Simulation summary

Q: What does HISS give for a (100) film of NiRuW₂ (t_film ≈ 8 Å, surface ∥ parent {110}_tet, Rh replacing the outermost Ni)?
A: The density of states within about 0.2 eV of the Fermi energy is 0.711 states/eV per atom.

In experiments on ErMn2Si2 (I4/mmm), the ordered moment is 8.9 μB (for Er, 1.8 K, neutron powder diffraction).
Q: What does DFT-PBEsol give for ErMn2Si2 (space group I4/mmm)?
A: The density of states within about 0.2 eV of the Fermi energy is 1.869 states/eV per atom, the electron spin polarization in an energy window around EF is -72.67 % and the highest spin magnetic moment among all atomic sites is 2.568 μ_B.

Task: estimate the r2SCAN+rVV10+SOC result for the (100) surface of Pd₃Ca₂ (space group P4/mbm) (slab thickness = 7.0 Å).
Answer: density of states within about 0.2 eV of the Fermi energy 0.360 states/eV per atom

Q: What does DFT-PBEsol give for HfZr4CN4 (space group Imm2)?
A: The density of states within about 0.2 eV of the Fermi energy is 0.310 states/eV per atom, the modulus of rigidity (Hill average) is 167.6 GPa, the VRH-averaged elastic modulus E is 415.1 GPa, the Hill-averaged Poisson ratio is 0.238, the polycrystalline longitudinal sound velocity is 7.566 km/s and the transverse acoustic velocity vT in polycrystalline form is 4.434 km/s.

Q: What does DFT-r2SCAN give for the (100) surface of Cu₂RhSc (space group I4/mmm) (slab thickness = 3.7 Å)?
A: The density of states within about 0.2 eV of the Fermi energy is 0.382 states/eV per atom.

Task: estimate the DFT-PBEsol result for the (010) surface of CoNb₂Si₂ (space group C2/m) (slab thickness = 7.3 Å).
Answer: density of states within about 0.2 eV of the Fermi energy 0.876 states/eV per atom

Q: What does DFT-PBEsol give for the (100) surface of CoCuLaP₂ (space group I4̄m2) (slab thickness = 3.9 Å)?
A: The density of states within about 0.2 eV of the Fermi energy is 0.524 states/eV per atom.

Q: What does vdW-DF2 give for Au3GeSb (space group P-1)?
A: The density of states within about 0.2 eV of the Fermi energy is 0.339 states/eV per atom.

Q: What does DFT-r2SCAN give for GaHf₂C (space group P6₃/mmc)?
A: The density of states within about 0.2 eV of the Fermi energy is 0.271 states/eV per atom.

Task: estimate the r2SCAN+rVV10 result for the (11-20) surface of Zr2AlN (space group R-3m) (4.8 Å film).
Answer: density of states within about 0.2 eV of the Fermi energy 0.457 states/eV per atom

Q: What does r2SCAN+SOC give for the (101̄1) surface of hexagonal SnTi₃ (slab thickness = 10.3 Å)?
A: The density of states within about 0.2 eV of the Fermi energy is 1.195 states/eV per atom.

Task: estimate the BEEF-vdW result for Pt₅Co₃ (space group P4/mmm).
Answer: density of states within about 0.2 eV of the Fermi energy 0.943 states/eV per atom, electron spin polarization in an energy window around EF -57.17 % and highest spin magnetic moment among all atomic sites 1.950 μ_B

Task: estimate the DFT-HSE06 result for the (110) surface of Ni₂Co₂GeSi₃ (space group Fmm2) (slab thickness = 4.4 Å).
Answer: density of states within about 0.2 eV of the Fermi energy 0.190 states/eV per atom and highest spin magnetic moment among all atomic sites 1.550 μ_B

Task: estimate the DFT-PBEsol result for SnHgS2 (space group P-1).
Answer: density of states within about 0.2 eV of the Fermi energy 0.349 states/eV per atom

Task: estimate the TM result for a sheet of SbSe (space group C2/m) (2 layers thick).
Answer: density of states within about 0.2 eV of the Fermi energy 0.054 states/eV per atom

Q: What does DFT-r2SCAN give for the (010) surface of Al₄CuNi₂ (space group Amm2) (slab thickness = 5.5 Å) (remark: doubtful: the cells may differ in a second way, such as a distortion that only some of them made, so their differences needn't come from the stated change)?
A: The density of states within about 0.2 eV of the Fermi energy is 0.418 states/eV per atom.